Calculated properties

Experiment gives Bi2Te3 (R-3m) a band gap of 0.15 eV (tellurobismuthite). With PBE, we obtain for rhombohedral Bi2Te3 (space group R-3m) a calculated VBM–CBM gap of 0.58 eV. With revPBE, we obtain for anglesite (PbSO4) (space group Pnma) a calculated VBM–CBM gap of 4.12 eV. Calculations on CsCu2I3 (space group Cmcm, #63) (structure relaxed with r2SCAN+rVV10) with DD-RSH-CAM with spin-orbit coupling yield a calculated VBM–CBM gap of 4.46 eV. With r2SCAN0, we obtain for barium diazide (Ba(N3)2) (space group P21/m, #11) a calculated VBM–CBM gap of 6.14 eV. Calculations on PrB6 (space group Pm-3m) with HSE06 (remark: 4f levels left out) yield a calculated VBM–CBM gap of 0.00 eV. Calculations on NaSmP2S6 (space group P21/c, #14) (geometry: r2SCAN) with HSE06 (remark: 4f levels left out) yield a calculated VBM–CBM gap of 3.75 eV. In the lab, PbCuAsS3 (Pmn21) shows a band gap of 1.31 eV (orthorhombic). With r2SCANh, we obtain for PbCuAsS3 (space group Pmn21, #31) (geometry: r2SCAN) a calculated VBM–CBM gap of 1.64 eV. Experiment gives NaSbS2 (C2/c) a band gap of 1.73 eV (monoclinic, powder, 300 K, UV-Vis diffuse reflectance). With r2SCAN0, we obtain for monoclinic NaSbS2 (space group C2/c) a calculated VBM–CBM gap of 2.45 eV. When HgCl (I4/mmm) is measured, the band gap is 3.5 eV. With G₀W₀@r2SCAN, plus r2SCAN's shift by spin-orbit coupling, we obtain for calomel (dimercury dichloride) (structure relaxed with r2SCAN+rVV10) a calculated VBM–CBM gap of 4.00 eV. When Zn2SiO4 (R-3) is measured, the band gap is 5.4 eV (willemite). Calculations on zinc orthosilicate-I with HSE06+D3 yield a calculated VBM–CBM gap of 4.88 eV. With r2SCANh, we obtain for Na2Be4(B2O5)(BO3)2 (space group P1, #1) a calculated VBM–CBM gap of 6.57 eV. In the lab, BiO(IO3) (Pca21) shows an optical gap of 3.2 eV (powder, indirect, hydrothermal 24 h, 30 nm crystallites, diffuse reflectance Tauc plot). Calculations on bismuthyl iodate (BiO(IO3)) (space group Pca21, #29) (structure relaxed with r2SCAN+rVV10) with evGW0 yield a calculated VBM–CBM gap of 4.04 eV. In experiments on SrSe (Fm-3m), the band gap is 3.81 eV (single crystal, optical spectra). Calculations on rocksalt strontium monoselenide (space group Fm-3m, #225) (structure relaxed with r2SCAN+rVV10) with PBE0 yield a calculated VBM–CBM gap of 3.74 eV. As measured, Tl2CdSnSe4 (I-42m) has a band gap of 1.39 eV (optical). Calculations on Tl2CdSnSe4 (space group I-42m) with r2SCAN yield a calculated VBM–CBM gap of 1.06 eV. When Cs2Cd3Te4 (Ibam) is measured, the band gap is 2.45 eV (direct). With DD-RSH-CAM with spin-orbit coupling, we obtain for Cs2Cd3Te4 (space group Ibam) (on the r2SCAN+rVV10 structure) a calculated VBM–CBM gap of 2.80 eV. As measured, SrIn2O4 (Pnma) has a band gap of 3.6 eV (tunnel structure). With HISS, we obtain for CaFe2O4-type strontium indium oxide (geometry: r2SCAN) a calculated VBM–CBM gap of 4.40 eV.